Calculated properties

We ran r2SCAN-L on tetragonal PtIn₄Ga in #123 and found that its volume per atom is 24 A^3/atom. When MgZn2Cd2HgTe6 in Cm is calculated with HSE06 hybrid DFT, the volume per atom is 33 A^3/atom. When rhombohedral AlCl₃ in #148 is calculated with r2SCAN+D3(BJ), the volume per atom is 22 A^3/atom. When AlCl3 (C2/m) is measured, the volume is 22.09 Å³/atom (diffraction). We ran DFT (PBEsol) on cubic AgSbTe₂ in #227 and found that its volume per atom is 27 A^3/atom. Measurements on AgSbTe2 (P4/mmm) find a volume of 27.91 Å³/atom (293 K, diffraction). We ran DFT (PBEsol) on ZrNi2Sn in P63/mmc and found that its volume per atom is 16 A^3/atom. When ZrNi2Sn (Fm-3m) is measured, the volume is 15.38 Å³/atom (diffraction). We ran r2SCAN meta-GGA on monoclinic Sr₂MgCd₃Sb₂Bi₂ in #8 and found that its volume per atom is 32 A^3/atom. When triclinic Ir₂RhSn₄ in #1 is calculated with DFT (PBEsol), the volume per atom is 20 A^3/atom. We ran r2SCAN meta-GGA on In6Ga2As4SbP3 in Fmm2 and found that its volume per atom is 27 A^3/atom. We ran optB86b-vdW on trigonal SnTe₂ in #164 and found that its volume per atom is 31 A^3/atom. We ran r2SCAN+SOC on ZrNbVGe6 in P2 and found that its volume per atom is 16 A^3/atom. We ran SevenNet-0 (machine-learned potential) on CrRh5 in Amm2 and found that its volume per atom is 14 A^3/atom. We ran HSE06 hybrid DFT on monoclinic Zn₃SSe₂ in #9 and found that its volume per atom is 22 A^3/atom.